Ba1 Ge1 Ir1 (P2_13, #198), calcium-for-barium substitution (Ca_Ba), 1-in-8 replacement by DFT (PBEsol) -> DOS within ~0.4 eV of EF 0.536 states/eV per atom
La1 Ni2 Pd3 (P6/mmm, #191) by hybrid DFT (HSE06) -> DOS within ~0.4 eV of EF 0.554 states/eV per atom
Ge1 Se1 Sn2 Te3 (Cm, #8) by PET-OMAD-S (machine-learned potential) -> enthalpy of formation -0.19 eV/atom
Ag1 Pt6 Sn1 (P4/mmm, #123) by r²SCAN+SOC -> DOS within ~0.4 eV of EF 0.798 states/eV per atom
(110)-oriented As2 Cr1 Mo1 surface (Pmc2_1, #26), 8.7 Å thick by DFT (r2SCAN) (remark: doubtful) -> net magnetization 0.49 Bohr magnetons per atom
Ca2Au3Zn6 (P-62m) by hybrid DFT (HSE06) (remark: doubtful) -> DOS within ~0.4 eV of EF 0.316 states/eV per atom
Hf1 S2 (Fd-3m, #227) by hybrid DFT (HSE06) -> average volume per atom 23.3 Å³ per atom
(10-10)-oriented Ga1 Sc3 surface (P6_3/mmc, #194), 10.7 Å thick by r²SCAN+SOC -> γ_surf 1.42 J m⁻²
Ir1 La1 O5 (C2/c, #15), nitrogen-for-oxygen substitution (N_O) (site 1 of 3), x_N = 10% by AM05 -> DOS within ~0.4 eV of EF 0.520 states/eV per atom, DOS spin polarization near EF 11.10 %, total spin moment ms of the cell 1.008 μB, largest on-site spin moment 0.170 μB
Al2 Cu2 Ir1 Pt1 Ti2 (P-4m2, #115), neutral vacancy on the copper sublattice (V_Cu) (site 1 of 2), 32-atom supercell, elemental reference states by MACE-MPA-0 (machine-learned potential) (remark: doubtful: it relaxed to a cell whose proportions differ from the given one's by over 8%) -> formation enthalpy 0.25 eV
Co2Cu5 (C2/m), (100) surface, 8.2 Å film by DFT (r2SCAN) -> net magnetization 0.53 Bohr magnetons per atom
Mg2 Zn1 Zr2, film with its surfaces parallel to the (001) planes, approximately 10 Å thick, indexed in the ordered unit cell, with Cd on the outermost Mg sites by DFT (LDA) -> DOS within ~0.2 eV of EF 0.665 states/eV per atom
stannite Cu2CdSnS4, germanium-for-cadmium substitution (Ge_Cd), 1-in-4 replacement by mBEEF -> theoretical largest Eg near the Fermi energy 0.377 eV, theoretical occupied-unoccupied gap 0.377 eV [measured: undoped Cu2CdSnS4 (I-42m): band gap 1.38 eV]
Ta4 W5 (I4/mmm, #139) by EAM (force field) -> K0 251 GPa
NiSbAs (Pmn21), neutral Sb-on-Ni antisite, 24-atom cell by hybrid DFT (HSE06) -> DOS within ~0.4 eV of EF 0.285 states/eV per atom
Au1 Ge1 Na1 (Imm2, #44), neutral vacancy on the germanium sublattice (V_Ge), 24 atoms per supercell by DFT (r2SCAN) -> average outward displacement of the defect's nearest neighbors 0.234 Å, maximum host-atom displacement 0.395 Å
FeCoPt2 (I4/mmm), (100) surface, 3.8 Å film by hybrid DFT (HSE06) -> DOS within ~0.2 eV of EF 0.310 states/eV per atom, DOS spin polarization near EF -33.17 %
Co1 Cu1 H6 K2, film with its surfaces parallel to the (11-20) planes, approximately 11 Å thick, indexed in the ordered unit cell, with Cl on the outermost H sites by HISS -> electron affinity (EA) 4.39 eV
Ba1 Ca1 Fe1 O6 Sr1 (F-43m, #216), neutral hydrogen at an interstitial site (H_i), 30 atoms per supercell by PBEsol+DMFT -> long-time d-shell moment in the paramagnet (maximum over sites) 2.724 μB, largest instantaneous d-electron local moment 3.022 μB
TiSi (Cmcm), (010) surface, 14.0 Å film by DFT (LDA) -> DOS within ~0.2 eV of EF 0.835 states/eV per atom
Ag6 Al1 Mg1 (P4/mmm, #123) by r²SCAN+D3(BJ)-ATM -> DOS within ~0.4 eV of EF 0.271 states/eV per atom
delta-HfN by HISS -> DOS within ~0.4 eV of EF 0.249 states/eV per atom
Ga1 In1 O4 Zn1 (R3m, #160), neutral silver at an interstitial site (Ag_i), 28-atom supercell, elemental reference states by MACE-MPA-0+D3(BJ) (machine-learned potential) -> formation enthalpy 4.26 eV
ordered Zn0.5Cd0.5GePAs (C2, #5) by PET-OMAD-S (machine-learned potential) -> average volume per atom 22.2 Å³ per atom